Calculated properties

Crystal, Symmetry, System, observed, Method, Remark, Result
orthorhombic HfZrCo2Zn, Imm2, "ε_[010] = +1.5%, uniaxial", -, OFR2, -, cell volume per atom 15.2 Å3/atom
orthorhombic ordered MoSn1.5Si0.5, Fmm2, -, -, HSEsol, -, cell volume per atom 18.7 Å3/atom
tetragonal RbNaCdTe2, I-4m2, -, -, DFT (PBEsol), doubtful, "orientationally averaged electronic relative permittivity ε_r,∞ 6.354; direction-averaged n(0) 2.521"
orthorhombic ordered Cd0.25Zn0.75Se, Pmm2, -, "Cd0.25Zn0.75Se (alloy, F-43m): band gap 2.46 eV (film, 15 K, photoluminescence)", MN15, -, calculated band gap 3.19 eV
hexagonal TiCuAl, P6_3/mmc, -, -, HSE06 hybrid DFT, -, calculated band gap 0.00 eV
orthorhombic ordered AlAs0.75Sb0.25, Pmm2, (001)-plane biaxial strain: +0.5%, -, DFT (PBEsol), without LO-TO splitting, top zone-centre optical mode 367 1/cm
trigonal In6P3AsSb2, P3m1, "ε_[1-100] = -1.5%, uniaxial", -, SG4, -, lowest zone-center optical phonon frequency (negative if imaginary) 20.41 1/cm
La2O, Cmc21, -, -, r2SCAN meta-GGA, -, calculated band gap 0.00 eV
rhombohedral Zr2Ir3Cd2, R-3m, "ε_[1-100] = +2.4%, uniaxial", -, HSEsol, -, calculated band gap 0.00 eV
cubic PtSi2, Fm-3m, with the lattice vectors of NiSi2, -, vdW-DF2, -, density of electronic states g(E) within roughly 0.2 eV on either side of the Fermi level 0.260 states/eV per atom; ⟨v_F⟩ 6.675 10⁵ m/s; direction-averaged ω_p 5.195 eV; direction-averaged ρλ 15.68 10⁻¹⁶ Ω m²
rhombohedral cesium hexafluoroosmate(V) (CsOsF6), R-3, "ε_[1-100] = -3%, uniaxial", -, HSE06 hybrid DFT, doubtful: two programs disagree under PBEsol, cell volume per atom 19.2 Å3/atom
trigonal ScIn2N3, P-3m1, (0001)-plane biaxial strain: -0.5%, -, PET-OMat-S+D3(BJ) (machine-learned potential), -, cell volume per atom 12.1 Å3/atom
orthorhombic LaCuC2, Amm2, -, -, DFT (PBEsol), without LO-TO splitting, top zone-centre optical mode 1365 1/cm
CrSnO2, P63/mmc, +1.5% biaxial strain in the (11-20) plane, -, PBEsol+SOC, -, magnetic moment per atom 0.74 μ_B/atom
monoclinic Co2NiSi3P6, C2, -, -, HSE06 hybrid DFT, "doubtful: the cells may differ in a second way, such as a distortion that only some of them made, so their differences needn't come from the stated change", lowest zone-center optical phonon frequency (negative if imaginary) 98.46 1/cm
trigonal ordered Ga0.75Al0.25As, P3m1, -, -, HSE06 hybrid DFT, -, lowest zone-center optical phonon frequency (negative if imaginary) 52.31 1/cm